DFT results

HSE run on ClCuI2 in Cm finished: calculated band gap = 1.26 eV
HSE run on LiBiO2 in P4mm finished: calculated band gap = 2.26 eV
HSE run on CuTe2Tl in I-42d finished: calculated band gap = 0.00 eV; vs measured: CuTe2Tl (phase not stated): band gap = 0.9 eV
HSE run on AlCNa in Pnma finished: calculated band gap = 2.82 eV
GGA-PBE run on Cl4NaY in P2/c finished: calculated band gap = 4.76 eV
r²SCAN run on TeO2 in Pca21 finished: calculated band gap = 3.78 eV; vs measured: TeO2 (amorphous): optical gap = 3.44 eV
r²SCAN+rVV10 run on CsVMnAs2 in Cccm finished: calculated band gap = 0.35 eV
DD-r²SCANH with spin-orbit coupling run on CuLu3S7Si in P6_3 finished: calculated band gap = 3.33 eV
HSE run on Li2Te3Ti in C2/m finished: calculated band gap = 0.54 eV
an optimally tuned hybrid with spin-orbit coupling run on La2O2Te in I4/mmm finished: calculated band gap = 3.03 eV
r²SCAN run on BeCa2P2 in Pmmn finished: calculated band gap = 0.34 eV
HSE run on AlCuLi4Se4 in Pmmn finished: calculated band gap = 3.07 eV
r²SCAN run on Tl2CrCl4 in I4/mmm finished: calculated band gap = 0.00 eV
GW (G₀W₀@r²SCAN) run on TlAuCl2 in I4/mcm, start: r²SCAN finished: calculated band gap = 2.79 eV
HSE run on GaO4Ta in Pnc2 finished: calculated band gap = 5.11 eV; vs measured: GaO4Ta (P2/c): band gap = 4.61 eV (powder, diffuse reflectance)
r²SCAN run on Ba4Bi2CaGa in I4/mcm, no spin finished: calculated band gap = 0.00 eV
HSE run on Ba2S3Zn in C2/m finished: calculated band gap = 2.81 eV; vs measured: Ba2S3Zn (Pnma): band gap = 3.18 eV (powder, optical absorption spectrum)
r²SCAN run on MoRuScTc in F-43m finished: calculated band gap = 0.00 eV
r²SCANh run on CuO3Ta in C2/m finished: calculated band gap = 2.60 eV; vs measured: CuO3Ta (R-3c): band gap = 2.23 eV (powder, diffuse reflectance)
GW (G₀W₀@r²SCAN) run on Ba4LaSbTe4 in R3m, start: r²SCAN finished: calculated band gap = 1.62 eV
r²SCAN run on CsCl-type HgHo (remark: 4f levels left out) finished: calculated band gap = 0.00 eV
HSE run on Lu2NbO5(OH) in P-1 finished: calculated band gap = 4.93 eV
r²SCAN+U run on FHMgNiO2 in P3m1 finished: calculated band gap = 2.96 eV
HSE run on Li5CuAs2 in Pmma finished: calculated band gap = 0.35 eV